We ran HSE06 hybrid DFT on a neutral Zr vacancy (Vac_Zr) in ZrV4Mo [F-43m] (calculated in a cell of 24 atoms) and found that its near-Fermi-level density of states (DOS, window half-width ≈ 0.4 eV) is 0.921 states/eV per atom.
When the TiMo2(0001) surface [P-3m1] (film 8.3 angstroms in thickness) is calculated with r2SCAN meta-GGA, the vacuum work function is 3.77 eV.
We ran r2SCAN meta-GGA on the MgLaRhGe2(100) surface [I-4m2] (film 12.5 angstroms in thickness) and found that its γ_surf is 1.36 J/m².
We ran HSE06 hybrid DFT on a neutral C vacancy (V_C) (site 6 of 7) in Si5C7 [Pm] (Si-rich environment, 24 atoms per supercell) (remark: doubtful: it includes the strain energy of another functional's geometry) and found that its defect formation energy is 2.45 eV.
We ran HSE06 hybrid DFT on a (110) surface slab of PdNi4 (~8 Å thick ({210} of the parent cubic lattice)) (remark: doubtful) and found that its vacuum work function is 4.13 eV.
When the RhAl3S6(11-20) surface [R-3] (film 9.0 angstroms in thickness) is calculated with HSE06 hybrid DFT, the ionization energy is 7.04 eV.
We ran PET-OMat-S (machine-learned potential) on GaAlB2P4 [Cm] (remark: without LO-TO splitting) and found that its highest Γ-point phonon frequency is 698 cm-1.
We ran SCAN on Hf substituting for In (Hf_In) in chalcopyrite AgInS2 [I-42d] (1 in every 10 substituted) and found that its calculated largest energy gap near the Fermi level is 0.896 eV and its calculated energy separation between the highest filled and lowest empty states is 0.000 eV. Measurements on undoped AgInS2 (I-42d) find a band gap of 1.87 eV (300 K).